Ag6AsPS6 (R3), +2.4% uniaxial strain along [0001] by DFT (r2SCAN) => calculated smallest valence-to-conduction band gap at the same k-point 1.831 eV
AlGa₂In₃Sb₆ (P3m1, trigonal) by PET-OMat-S (machine-learned potential) => K0 40 GPa
Mn₃Pt (Pm3̄m, cubic) by DFT (LDA) => N(E) within ~0.2 eV of EF 1.454 states/eV per atom, near-EF spin polarization 14.60 %, largest local magnetic moment (spin contribution) 0.451 μ_B [measured: ordered moment = 3 μB (cubic, for Mn, 77 K)]
Sb2Te3 (Pnma) by PBE+D3(BJ) (remark: doubtful) => ε∞ (isotropic average) 42.46, long-wavelength index of refraction (isotropic average) 6.516 [measured: Sb2Te3 (R-3m): electronic permittivity = 51 (in the basal plane, 300 K, infrared reflectance); Sb2Te3 (trigonal, R-3m): refractive index = 9]
Al₂Ti₅C₃ MAX phase, biaxial ε∥ = -1.5%, (0001) plane by DFT (r2SCAN) => N(E) within ~0.2 eV of EF 0.300 states/eV per atom, energy relative to the unstrained structure 7.848 meV atom⁻¹, mean in-plane normal stress in the tension-positive convention -6.328 GPa
In₃PdNi₂ (Cmmm, orthorhombic), biaxial ε∥ = +2%, (001) plane by DFT (r2SCAN) => N(E) within ~0.2 eV of EF 0.507 states/eV per atom, energy relative to the unstrained structure 10.37 meV atom⁻¹, mean in-plane normal stress in the tension-positive convention 4.249 GPa
ordered PbS₀.₅Se₀.₅ (Pmmn, orthorhombic), at 1.5 GPa by rVV10 => volume 28.1 Å3/atom
PdPtTe2 (P-3m1), at 4 GPa by revPBE => N(E) within ~0.2 eV of EF 0.530 states/eV per atom
AlSe, freestanding sheet, uniaxially strained by +0.75% along a shortest lattice vector by DFT (r2SCAN) => resulting in-plane strain in the transverse direction -0.061 %
TiZrPb₂O₆ (Amm2, orthorhombic) by DFT-PBE => calculated bandgap energy 2.79 eV
HfSiO₄ (P4̄2₁m, tetragonal) by DFT-PBE (remark: without LO-TO splitting) => highest-frequency Γ mode without LO–TO splitting 849 cm^-1 [measured: HfSiO4 (I41/amd): highest zone-centre phonon = 1022 cm⁻¹ (powder, Raman spectroscopy)]
W2MoO9 (Cmmm), +1.5% biaxial strain in the (100) plane by MACE-MPA-0 (machine-learned potential) => volume 16.0 Å3/atom
ordered In₀.₅Al₀.₅N (P6̄m2, hexagonal) by PW91 => calculated bandgap energy 0.88 eV [measured: In0.5Al0.5N (alloy, wurtzite, P63mc): optical gap = 2.56 eV (film, sputtered on sapphire, degenerate n-type 10^20-10^21 cm-3, Burstein-Moss shifted)]
Cs4NaLiSb2Cl12 (I4/mmm), -3% uniaxial strain along [001], other dimensions held by PET-OMat-S+D3(BJ) (machine-learned potential) => energy relative to the unstrained structure 5.118 meV atom⁻¹, uniaxial stress (tension positive) -1.899 GPa
MnP-type CrAs, biaxial ε∥ = -2.4%, (100) plane by DFT-PBE => net magnetization 1.18 μ_B/atom [measured: CrAs (zincblende, F-43m): saturation moment per atom = 1.5 μB (film, 300 K, epitaxial on GaAs(001), field in plane, SQUID magnetometry)]
hcp Ag by DFT (LDA) => frequency of the lowest Γ-point optical mode (negative values denote imaginary frequencies) 74.89 cm^-1